Computed values

[MACE-MPA-0 (machine-learned potential)] tetragonal TlInTe2 (I4/mcm), Mg substituting for Tl, 1 in 8: substitution energy = 0.0 eV
[DFT-PBEsol] tetragonal Au3CuIn2 (P4mm) (remark: without LO-TO splitting): highest zone-center phonon = 172 cm⁻¹
[TPSS] K2PtC2 (P-3m1), (11-20) surface, 5.1 Å film: electron affinity = 0.6 eV
[DFT-PBEsol] monoclinic ordered Ga0.2Al0.8As (Cm): calculated band gap = 1.3 eV
[DFT (r2SCAN)] (10-10)-oriented hexagonal vanadium(III) nitride surface (P63/mmc), 9.5 Å slab: density of states within about 0.2 eV of the Fermi level = 0.609 states/eV per atom
[DFT (r2SCAN)] TiHfCN (R3m), S substituting for C, 1 in 7 (remark: doubtful: it includes the strain energy of another functional's geometry): substitution energy = 0.4 eV
[DFT (LDA)] orthorhombic ordered Mg0.875Zn0.125O (Cmmm), Au_Mg defect (site 3 of 3), 7.14% Au doping: net spin moment of the cell = 1 μB, largest spin moment on one atom = 0.475 μB
[DFT-PBEsol] sanmartinite (zinc tungsten oxide): lattice constant a = 4.671 Å, lattice constant b = 5.717 Å, lattice constant c = 4.927 Å, density = 7.905 g/cm³, mean distance to the nearest neighbour = 1.881 Å, β of the conventional cell = 90.61 °; vs experimental value: a = 4.698, b = 5.722, c = 4.928 Å (powder XRD, on the paper's own axes), density = 7.8 g/cm³ (experimental density)
[DFT-PBEsol] (10-10)-oriented hexagonal cobalt monoaluminide surface (P63/mmc), 9.3 Å slab (remark: doubtful: the cells may differ in a second way, such as a distortion that only some of them made, so their differences needn't come from the stated change): work function = 4.3 eV
[WC] karrooite (magnesium dititanate) (Cmcm), (001) facet, 10.1 Å slab: calculated band gap = 2.0 eV; vs experimental value: bulk MgTi2O5 (Cmcm): band gap = 3.6 eV (298 K)
[DFT-PBEsol] (11-20)-oriented trigonal ordered In0.5Ga0.5P surface (P3m1), 6.0 Å slab: ionization energy = 5.5 eV
[DFT-PBEsol] Co4Pt2Ni (C2/m), (100) surface, 4.2 Å film: mean distance to the nearest neighbour = 2.374 Å, distance between the film's outermost nuclei = 3.203 Å, shortest distance between two atoms = 2.308 Å
[MACE-MPA-0 (machine-learned potential)] NbMoSSe3 (P3m1), neutral S vacancy, 24-atom cell, from the pure elements (remark: doubtful: it includes the strain energy of another functional's geometry): formation energy = 2.7 eV
[DFT (r2SCAN)] tetragonal strontium hydride bromide (P4/nmm), Te_Br defect, 1-in-16 replacement: substitution energy = 3.1 eV
[SevenNet-0 (machine-learned potential)] monoclinic TaW6 (C2/m): formation energy = -0.1 eV per atom
[DFT (LDA)] AgIn, (100) film, ~7 Å thick, indexed on the ordered crystal's axes, outermost In replaced by Ga: work function = 4.5 eV
[DFT (LDA)] B2CS, sheet (remark: doubtful): ionization energy = 4.7 eV
[PBE0@PBE] γ-InSe (R3m), sheet, 1 layer: electron affinity = 3.8 eV; vs experimental value: InSe (layered, R3m): electron affinity = 4.45 eV (few layers)
[DFT-PBEsol] nickel(II) aluminate spinel, Sb_Ni defect, 1-in-4 replacement: density of states within about 0.4 eV of the Fermi level = 0.317 states/eV per atom, spin polarisation near the Fermi level = -98.26 %, net spin moment of the cell = 4.999 μB, largest spin moment on one atom = 1.447 μB
[DFT-PBEsol] CdO (F-43m), (110) surface, 9.0 Å film: mean distance to the nearest neighbour = 2.141 Å, distance between the film's outermost nuclei = 7.213 Å, shortest distance between two atoms = 2.075 Å
[DFT (r2SCAN)] monoclinic Nb2Cr2CN (P21/m), H_i (q = 0) defect, 24-atom host supercell, chemical potentials taken from the elemental phases: formation energy = 0.1 eV
[MACE-MPA-0 (machine-learned potential)] trigonal BaSr2Ti2SnO9 (P3m1) (remark: doubtful: the cell and its end members may not have kept one structure): energy of mixing from BaSr2Ti3O9 and BaSr2Sn3O9 in the P-3m1 structure = 1.680 meV/atom
[hybrid DFT (HSE06)] (010)-oriented orthorhombic In3P2As surface (Imm2), 12.8 Å slab: electron affinity = 4.0 eV
[HSE06@PBE] (111)-oriented cubic calcium dichloride surface (Fm-3m), 7.6 Å slab: ionization energy = 8.3 eV